Simulation summary

[r²SCAN] NaMn2AsS (space group Amm2): calculated electronic band gap = 0.70 eV
[r2SCAN+rVV10] YPtAs-type AsBaPt: cell volume per atom = 25.6 Å3/atom
[r2SCAN+rVV10] Mg3SSeTe (space group P63mc): total magnetic moment per atom = 0.00 μ_B/atom
[r2SCAN+U] Be6Fe2O9 (space group Cm): ρ_calc = 3.59 g/cm³
[r²SCAN] intermetallic Hf9Zr4Fe23 (space group C2/m): maximum local magnetic moment = 2.56 μ_B, volume magnetization μ0M = 0.89 T, unsigned degree of spin polarisation at EF = 3 %, energetic preference for ferromagnetism over the lowest-lying alternative ordering = 100 meV per magnetic atom
[AFQMC on cohesion (with the RPA's size correction)] KN2P (space group I-42d): atomisation energy per atom calculated with AFQMC = 4.18 eV atom⁻¹, fraction of the cohesive energy due to electron correlation = 52 %
[r2SCAN+rVV10] ordered Sn0.5Ge0.5O (space group Pmma): heat of formation = -1.28 eV atom⁻¹
[r2SCAN+rVV10] HgPtCl6 (space group R-3): heat of formation = -0.70 eV atom⁻¹
[r²SCAN] intermetallic Hf6CoSn2 (space group P-62m): total magnetic moment per atom = 0.00 μ_B/atom
[HSE06] CsSbSe2 (space group C2/c): calculated electronic band gap = 2.19 eV
[r²SCAN] Cr2SiB2 (space group Cmmm): shear modulus = 169 GPa, Young's modulus E = 424 GPa
[G0W0 from r2SCAN, before the exciton] lithium barium phosphide (LiBaP) (space group P-6m2): calculated Eg (G0W0, no excitonic correction) = 1.52 eV
[r2SCAN+rVV10] 2H-LiNbSe2: ρ_calc = 5.95 g/cm³, formation energy with respect to competing phases = -33 meV per atom, cohesive energy of the solid = 4.70 eV atom⁻¹
[r²SCAN] rubidium gold fluoride (Rb2AuF4) (space group I4/mmm): cell volume per atom = 20.1 Å3/atom
[r²SCAN] BaO4Rb2 (space group Ibam): r2SCAN electronic dielectric constant = 2.80
[r2SCAN+U] MnNiO6Te (space group P-421m): cell volume per atom = 10.4 Å3/atom
[r²SCAN] rubidium lithium copper sulfide (RbLiCu2S3) (space group P42/mmc): heat of formation = -0.77 eV atom⁻¹
[r2SCAN0] beryllium chloride (BeCl2) (space group I-43m): cell volume per atom = 52.7 Å3/atom; vs lab value: BeCl2 (Ibam): volume 22.58 Å³/atom (diffraction)
[r²SCAN] Ge2O6Th (space group P-31m): r2SCAN electronic dielectric constant = 3.92
[r²SCAN] W6Co6Be (space group R-3m): calculated electronic band gap = 0.00 eV
[HSE06] double perovskite Sr2AlTaO6 (space group Fm-3m): calculated electronic band gap = 5.23 eV
[r²SCAN] LiRhBe (space group P4/nmm): cell volume per atom = 12.7 Å3/atom
[r²SCAN] cobalt platinum hydride (Co6Pt2H) (space group P-3m1): cell volume per atom = 10.9 Å3/atom
[r²SCAN] lithium bismuth oxide (Li11BiO8) (space group P-1): heat of formation = -1.84 eV atom⁻¹